Formula	Symmetry	System	observed	Theory	Result
cubic GaLiPtZr	F-43m	-	-	r²SCAN	density 9.60 g/cm³; cohesive energy 4.87 eV/atom
monoclinic Ca2NiO6Te	P2_1/c	-	-	a test of r2SCAN+U's magnetic order (no splitting calculated)	mean altermagnetic splitting in HSE06 0.000 eV
tetragonal HeO4Rb2Sr	I-42d	-	-	r²SCAN	density 3.94 g/cm³; energy above competing phases 20 meV/atom; cohesive energy 3.19 eV/atom
trigonal I6Mg2Pb	P-31m	-	-	HSE06+D3	theoretical band gap 3.68 eV
tetragonal ordered In0.5Al0.5P	I-42d	-	In0.5Al0.5P (alloy, F-43m): smallest direct gap 2.69 eV (film, 5 K)	HSEsol	theoretical least direct gap 2.23 eV; density 3.77 g/cm³
CaTi2O2(AsO4)2	Fdd2	-	-	r²SCAN	volume 12.3 Å³/atom
CaBi2S4	I-42d	-	-	r2SCAN+rVV10	density 5.77 g/cm³; cohesive energy 3.77 eV/atom
monoclinic LaSbSe	P2_1/m	nonmagnetic calculation	-	r²SCAN	formation energy -1.75 eV/atom
monoclinic O8RbTlW2	C2/c	-	-	r2SCANh	formation energy -2.01 eV/atom
CsMnO2	C2/c	-	-	r2SCAN+U	volume 23.7 Å³/atom
EuGaSi	P-6m2	-	-	r²SCAN	largest atomic moment 6.80 μB; magnetisation 0.00 T; size of the spin polarisation at Fermi level 0.0 %; lead of parallel spins over the best other order -10 meV per magnetic atom
cubic ClEu6NSn2	Fm-3m	-	-	r²SCAN	shear modulus 29.7 GPa; Young's modulus 72 GPa